Computed values

K3AuTe [Pnma, No. 62] was studied in r2SCAN, where its V/N equals 46 Å³ per atom.
YZr2N3 [C2/m] was studied in r2SCAN, where its V/N equals 13 Å³ per atom.
Cu2HgGeTe4 [I-42m, No. 121] was studied in HSE06+D3, where its V/N equals 27 Å³ per atom.
Within PBEsol, CuNiS2 [R3m] is found to have a V/N of 15 Å³ per atom.
Within r2SCAN, SnGe2O6 [P42/mnm, No. 136] is found to have a V/N of 10 Å³ per atom.
Within r2SCAN, Ge2Te3 [C2/m, No. 12] is found to have a V/N of 38 Å³ per atom.
Mg3Hg12NiSe16 [Fmm2] was studied in r2SCAN+rVV10, where its V/N equals 28 Å³ per atom.
Within r2SCAN, Ag2ZnSnS4 [I-42m] is found to have a V/N of 23 Å³ per atom.
Within r2SCAN, Cu2MgSn3S8 [R-3m, No. 166] (nonmagnetic calculation) is found to have a V/N of 20 Å³ per atom.
Within r2SCAN, α-Gd is found to have a V/N of 34 Å³ per atom. In experiments on it, the volume is 33.10 Å³/atom (diffraction).
Within r2SCAN+rVV10, Ba3Y4O9 [R-3, No. 148] is found to have a V/N of 17 Å³ per atom.
AgCd2GaS4 [Pmn21] was studied in r2SCAN, where its V/N equals 23 Å³ per atom. As measured, it has a volume of 23.30 Å³/atom (293 K, diffraction).